DFT results

Q: What does PBE0@PBE give for zinc-blende ZnS (space group F-43m) (+1.6% biaxial strain in the (001) plane)?
A: The computed energy band gap is 4.0 eV.
When unstrained ZnS (sphalerite, F-43m) is measured, the band gap is 3.6 eV (at Γ).

Task: estimate the r2SCAN result for ordered Hf0.5Ti0.5O2 (space group I41/amd, no. 141).
Answer: D_calc 6.662 g/cm^3, mean nearest-neighbour distance 1.848 Å, lattice constant a 6.735 Å, unit cell dimension c 6.382 Å and ⟨dNN⟩ (Ti site, 4-fold coordination) 1.801 Å
In experiments on Hf0.5Ti0.5O2 (Pbcn), the density is 7.21 g/cm³.

Q: What does optB86b-vdW give for Al2BP3 (space group I-4m2, no. 119) (+1% uniaxial strain along [100])?
A: The reciprocal of the direction-averaged inverse hole effective mass is 0.343 m_e.

Task: estimate the PET-OMAD-S (machine-learned potential) result for Sb3AlP4 (space group P-4m2, no. 115).
Answer: lowest ω_opt(Γ) (< 0 if imaginary) -66.14 1/cm

Task: estimate the r2SCAN result for ZrMoNb2N4 (space group P-6m2, no. 187).
Answer: volume per atom 11 Å^3/atom

Task: estimate the MACE-MPA-0 (machine-learned potential) result for WGeC2 (space group P-4m2, no. 115).
Answer: volume per atom 12 Å^3/atom

Task: estimate the PBEsol result for beryllium telluride (BeTe) (space group F-43m, no. 216) (+1% uniaxial strain along [111]).
Answer: bulk modulus K 59 GPa
Experiment gives unstrained BeTe (zinc blende (B3), F-43m) a bulk modulus of 66.8 GPa (powder, 300 K).

Q: What does PBEsol give for half-Heusler NbFeBi?
A: The n_avg (long-wavelength limit, mean over directions) is 5.119 and the extraordinary minus ordinary refractive index is 0.000.

Task: estimate the PBE result for MgPb2S2Se (space group I4/mmm, no. 139).
Answer: computed smallest valence-to-conduction band gap at the same k-point 1.276 eV

Q: What does PBE give for B3 aluminium phosphide (-4.5% biaxial strain in the (001) plane, other dimensions held)?
A: The computed energy band gap is 1.3 eV.
Experiment gives unstrained AlP (zinc blende, F-43m) a band gap of 2.43 eV (298 K).

Q: What does PET-OMAD-S (machine-learned potential) give for Pt2CuAl (space group P4/mmm)?
A: The bulk modulus K is 199 GPa.

Task: estimate the PET-OMat-S (machine-learned potential) result for B2PSb (space group P-4m2, no. 115).
Answer: lattice thermal conductivity (κxx + κyy + κzz)/3 at room temperature 174.9 W/m-K, κ_lat ⊥ c at room temperature 195.3 W/m-K, lattice thermal conductivity κL along c at room temperature 134.1 W/m-K and κl,avg (300 K, no isotope scattering) 222.7 W/m-K

Task: estimate the HSE06@PBE result for CaMg2As2 (space group P-3m1, no. 164) (-0.75% biaxial strain in the (0001) plane).
Answer: computed energy band gap 2.0 eV

Q: What does PBE give for TiSiC2 (space group P3m1, no. 156)?
A: The formation energy is -0.1 eV per atom.

Task: estimate the PET-OMAD-S (machine-learned potential) result for sodium indate (NaInO2) (space group R-3m, no. 166).
Answer: modulus of rigidity (Hill average) 56.92 GPa, Hill Young's modulus EH 141.9 GPa, elastic modulus C11 216.2 GPa, elastic modulus C12 72.02 GPa, elastic modulus C13 39.53 GPa and elastic modulus C33 137.2 GPa

Q: What does r2SCAN give for CaSnF6 (space group Fm-3m, no. 225)?
A: The formation energy is -3.3 eV per atom.